First-principles data

* ZnTe: the study of doping limits (r²SCAN, against HSE06's band edges) E_CBM − E_pin for n-type doping 0.37 eV, p-type doping limit relative to the valence band maximum -0.57 eV, minimum of the electron and hole doping limits -0.57 eV
* SrZn2O3 (Immm): r²SCAN+rVV10 bulk modulus 138 GPa
* Sc32MnSb31 (Im-3m): r²SCAN highest magnetic moment on any atom 4.35 μB, μ_0M_s 0.12 T, absolute spin polarisation at the Fermi level 48 %
* Zr2Ag (I4/mmm): r²SCAN+rVV10 net magnetic moment μ 0.00 μB per atom
* Ag8Cd15PdAl8O32 (C2): HSE06 theoretical energy gap 1.34 eV
* Ta4Co4Si7 (I4/mmm): r²SCAN bulk modulus 237 GPa
* L11 PdAg(10-14) surface (R-3m): r²SCAN+rVV10 electron work function 4.81 eV
* thortveitite-type In2Si2O7(110) surface: the study of adsorption in HSE06 (starting from r²SCAN's structures) OH adsorption energy (HSE06) 2.21 eV
* Fe2Co2Al (R-3m): r²SCAN+rVV10 net magnetic moment μ 1.69 μB per atom
* Ba2ZnAs2(010) surface (Ibam): r²SCAN ionization energy 2.73 eV
* La3Sc (Pm-3m): r²SCAN+rVV10 D_calc 5.80 g/cc, energy above the convex hull of competing phases 46 meV/atom, cohesive energy (E_coh) 4.18 eV atom⁻¹, D(EF) 1.13 per eV per atom
* NaGaGe2O6 (C2/c), (110) surface: r²SCAN ionization energy 7.98 eV
* LiTmCu4(100) surface (F-43m): r²SCAN (remark: on (100), with the saddle 0.86 eV below the gas) ΔE‡_diss from H2O(g) (r²SCAN) 0.00 eV
* orthorhombic BiTaO4: r²SCANh theoretical energy gap 4.37 eV [lab value: BiTaO4 (P-1): band gap 3.06 eV (powder, UV-vis diffuse reflectance)]
* Hg2TeSe(01-18) surface (R3m): r²SCAN+rVV10 surface energy σ 0.27 J/m²
* Sc2ON (R-3m): r²SCAN+rVV10 net magnetic moment μ 0.00 μB per atom
* Ni7Zn2Ga3 (Fmmm): r²SCAN bulk modulus 184 GPa
* InGaN2 (I-42d): QSGW with the vertex vertex-corrected QSGW band gap 1.98 eV, minimum direct band gap from QSGW with vertex corrections 1.98 eV [lab value: In0.5Ga0.5N (alloy, wurtzite, P63mc): band gap 1.75 eV (film, 295 K, optical absorption)]
* Ti2Rh5Al (Pbam): PBEsol bulk modulus 235 GPa
* Sr2TaN3 (C2/c): HSE06 theoretical minimum vertical gap between the valence and conduction bands 3.56 eV, theoretical band gap including spin-orbit coupling 3.51 eV
* Ti4VO8 (P1), (101) surface: r²SCAN+U+rVV10 surface energy σ 0.86 J/m²
* LaGeBi(151) surface (Cmcm): r²SCAN electron work function 4.00 eV
* NaBa2Ta3O9 (P-3m1): r²SCAN+rVV10 bulk modulus 205 GPa
* Lu2ZrO5 (C2/c): r²SCAN+U ΔSCF, scaled to measurement predicted lowest Ce³⁺ 4f → 5d excitation energy 3.11 eV